r2SCAN predicts that Al3P2Sb (P3m1, no. 156) (-0.8% uniaxial strain along [11-20]) has a mean transverse strain of 0.190 %.
r²SCAN+SOC predicts that Al2InNAs2 (Cm, no. 8) (at 12 GPa) has a volume of 17 Å³ per atom.
HSE06 gives intermetallic Au2NiIn (I-4m2, no. 119) (on the lattice of Au2AgIn) a density of states within about 0.2 eV of the Fermi level of 0.289 states/eV per atom, a spin polarisation near the Fermi level of -8.63 % and a largest spin moment on one atom of 0.995 μB.
PBEsol0 predicts that Cd2Hg2ZnS5 (cadmium mercury zinc sulfide) (I-4m2, no. 119) (-1.5% biaxial strain in the (001) plane) has a calculated smallest direct gap of 2.068 eV, an energy relative to the unstrained cell of 1.947 meV/atom and a mean in-plane stress, positive in tension of -0.894 GPa.
WC gives intermetallic NbAuAl (P-6m2, no. 187) a formation energy of -0.3 eV per atom.
r2SCAN predicts that MnCo2CuN (P4/mmm) has a net magnetic moment of 1.3 μB per atom.
GW (G0W0 from PBEsol) predicts that BeCN2 (I-42d, no. 122) (at 6 GPa) has a calculated band gap of 6.5 eV.
GFN1-xTB (tight binding) predicts that In2Ga3As4Sb (R3m) (+1% biaxial strain in the (0001) plane) has an energy relative to the unstrained cell of 1.488 meV/atom and a mean in-plane stress, positive in tension of 0.902 GPa.
PET-OMAD-S (machine-learned potential) gives K4Li4SeSTe2 (I4mm) a bulk modulus of 22 GPa.
r²SCAN+D3(BJ) predicts that Bi3YS4Se2 (Pm, no. 6) has a volume of 27 Å³ per atom.
HSE06 predicts that SnLi2GeS4 (Cm, no. 8) has a formation energy of -0.8 eV per atom.
vdW-DF2 predicts that MgAg2TiS4 (I-42m) has a mean electron effective mass of 1.33 electron masses.
PBEsol gives Be4CdS2Se3 (Imm2, no. 44) a volume of 18 Å³ per atom.
r2SCAN gives Tl2HSBr (P21/m) (-1% uniaxial strain along [100]) (remark: without LO-TO splitting) a highest zone-center phonon frequency of 2620 cm⁻¹.
r2SCAN predicts that CuAl2-type In2Ag (-3% biaxial strain in the (001) plane) (remark: doubtful: the k-mesh, or the interpolation on it, may be too coarse) has an energy relative to the unstrained cell of 13.69 meV/atom.
HISS+SOC gives intermetallic AuInPd2 (P4mm, no. 99) a calculated band gap of 0.0 eV.
LDA predicts that Ca2YS3 (P-3m1) has a volume of 21 Å³ per atom.
PET-MAD-S 1.6 (machine-learned potential) gives intermetallic Sc6In4AlGa (I4/mmm, no. 139) a formation energy of -0.5 eV per atom.
LAK gives intermetallic YNiAl (P-62m, no. 189) a volume of 19 Å³ per atom.
PBEsol gives Ti3Ru (P4/mmm) a volume of 15 Å³ per atom.
PBEsol gives Zn4Be4S5Se3 (R3m, no. 160) a formation energy of -0.8 eV per atom.
In experiments on Te4O9 (R-3), the volume is 13.97 Å³/atom (diffraction). rVV10 gives Te4O9 (R-3, no. 148) a volume of 15 Å³ per atom.
PBEsol gives SrPd2In (P63/mmc) (-0.5% uniaxial strain along [11-20]) a lowest optical phonon at the zone centre (negative if imaginary) of 38.47 cm⁻¹.
WC gives intermetallic VCo (Pm-3m, no. 221) a calculated band gap of 0.0 eV.